At the optB88-vdW level, MgCdTe2 (space group R3m) shows a mean electron mass of 0.14 electron masses.
As measured, AlTaO4 (alumotantite, Pbcn) has a density of 7.47 g/cm³. According to PBEsol, AlTaO<sub>4</sub> (space group P-4m2, No. 115) has a density of 7.711 g/cm³, a mean distance to the nearest neighbour of 1.910 Å, a lattice constant a of 3.386 Å, a lattice constant c of 5.107 Å and a mean distance from the Al site to its 4 nearest neighbours of 1.910 Å.
At the r2SCAN level, ScAgOS (space group I-4m2, No. 119) shows a mean electron mass of 0.36 electron masses.
Experimentally, MoSSe (P3m1) has a band gap of 1.96 eV (film, 1 layer, 13 K, scanning tunnelling spectroscopy). According to LDA, MoSSe (space group Cm, No. 8) has a calculated band gap of 0.63 eV.
According to PBEsol, Ta<sub>2</sub>ZrMoC<sub>2</sub> (space group P3m1, No. 156) has an energy of formation of -0.51 eV per atom.
At the PBEsol level, K<sub>2</sub>BiNbO<sub>6</sub> (space group Fm-3m, No. 225) shows an energy of formation of -1.91 eV per atom.
At the GW (G0W0@LDA) level, rock-salt CsF shows a calculated smallest direct gap of 8.823 eV.
As measured, AlP (phase not stated) has a smallest direct gap of 3.62 eV (77 K). At the PBE+D4 level, wurtzite AlP shows a calculated smallest direct gap of 2.349 eV.
At the HSE06 level, ordered GeS<sub>0.2</sub>Se<sub>0.4</sub>Te<sub>0.4</sub> (space group P1, No. 1) shows a calculated band gap of 0.44 eV.
At the PBE level, ordered Sc<sub>0.25</sub>Ga<sub>0.5</sub>Al<sub>0.25</sub>N (space group P3m1, No. 156) shows an energy of formation of -0.94 eV per atom.
At the PBE level, W<sub>2</sub>MoN<sub>3</sub> (space group Amm2, No. 38) (+3% biaxial strain in the (010) plane) shows a volume of 10.8 Å³ per atom.
According to AM05, Ni<sub>7</sub>Pd (space group Fm-3m, No. 225) (remark: doubtful: it includes the strain energy of another functional's geometry) has an energy of formation of 0.03 eV per atom.
At the r2SCAN level, BaMg<sub>2</sub>P<sub>2</sub> (space group P-3m1, No. 164) (+2.25% biaxial strain in the (0001) plane) shows a hole mass (harmonic mean over directions) of 0.386 m_e.
According to PET-OMat-S (machine-learned potential), TiNbCrN3 (space group Imm2) has a lowest optical phonon at the zone centre (negative if imaginary) of -132.4 cm⁻¹.
According to PBE, GaTa (space group Cmmm, No. 65) has a volume of 16.8 Å³ per atom.
According to PBE0, AuI (space group P4<sub>2</sub>/ncm, No. 138) has a calculated band gap of 2.72 eV.
At the SCAN level, ordered CdIn<sub>0.5</sub>Al<sub>1.5</sub>O<sub>4</sub> (space group Cm, No. 8) (remark: doubtful: it includes the strain energy of another functional's geometry) shows an energy of formation of -2.39 eV per atom.
In experiments on SiC (P63mc), the density is 3.214 g/cm³ (2H, 293 K) and a = 3.076, c = 5.058 Å (2H). At the PBE level, 2H-SiC shows a density of 3.171 g/cm³, a mean distance to the nearest neighbour of 1.893 Å, a lattice constant a of 3.092 Å, a lattice constant c of 5.074 Å and a mean distance from the C site to its 4 nearest neighbours of 1.896 Å.
At the PBEsol level, Li<sub>3</sub>In (space group I4/mmm, No. 139) (on the lattice of Li3Al) (remark: without LO-TO splitting) shows a top optical phonon of 393 cm⁻¹.
According to PBEsol, Fe<sub>3</sub>Co<sub>2</sub>Ni (space group Cmmm, No. 65) has a lattice constant a of 3.796 Å, a lattice constant b of 11.40 Å, a lattice constant c of 3.035 Å, a density of 8.698 g/cm³ and a mean distance to the nearest neighbour of 2.420 Å.
At the PBE+rVV10L level, CuAu-ordered GaP<sub>0.5</sub>As<sub>0.5</sub> shows an elastic constant C33 of 114.3 GPa, an elastic constant C44 of 57.79 GPa, a Poisson's ratio (Hill average) of 0.237, a Vickers hardness (empirical estimate) of 6.918 GPa, a longitudinal speed of sound in a polycrystal of 5.352 km/s and a transverse speed of sound in a polycrystal of 3.142 km/s.
In experiments on unstrained GdH3O3 (P63/m), the volume is 9.00 Å³/atom (diffraction). At the PBE level, hexagonal GdH<sub>3</sub>O<sub>3</sub> (+1% biaxial strain in the (0001) plane) shows a volume of 9.3 Å³ per atom.
At the SCAN level, LiInO<sub>2</sub> (space group P4/mmm, No. 123) (remark: doubtful) shows a density of states within about 0.2 eV of the Fermi level of 0.044 states/eV per atom.
At the PBEsol level, beta-MgH<sub>2</sub> (space group Pa-3, No. 205) shows an energy relative to the rutile structure of 17.73 meV/atom.